DFT results

crystal & space group & method & volume per atom [A^3/atom] & experiment \\
\hline
YTe₂ & P4/nmm & r2SCAN & 29.3 & - \\
Zr₅Pt & Cmmm & PBEsol & 20.5 & - \\
Zr3O & R-3c & SevenNet-0 (machine-learned potential) & 18.3 & volume 17.83 Å³/atom (diffraction) \\
Ba₂Ru₂AsP & Imma & r²SCAN+SOC & 28.3 & - \\
Ga2Si2O7 & C2/m & HSE06 & 10.4 & - \\
ytterbium dibromide (YbBr₂) & Pnnm & r2SCAN & 31.6 & volume 33.46 Å³/atom (diffraction) \\
Ba2Cu2O3 & P-1 & MACE-MPA-0+D3(BJ) (machine-learned potential) & 21.2 & - \\
Ir2Si & Pnma & PET-MAD-S 1.6 (machine-learned potential) & 13.4 & - \\
ScNbFeSiGe & Cm & r²SCAN+rVV10 & 15.5 & - \\
Zr₃Ti₃Ta₂N₂ & Fmmm & r2SCAN & 16.3 & - \\
VNi₃ & P6₃/mmc & PBEsol & 10.8 & VNi3 (I4/mmm): volume 11.14 Å³/atom (diffraction) \\
Pb₃SSe₂ & C2/m & r2SCAN & 28.5 & - \\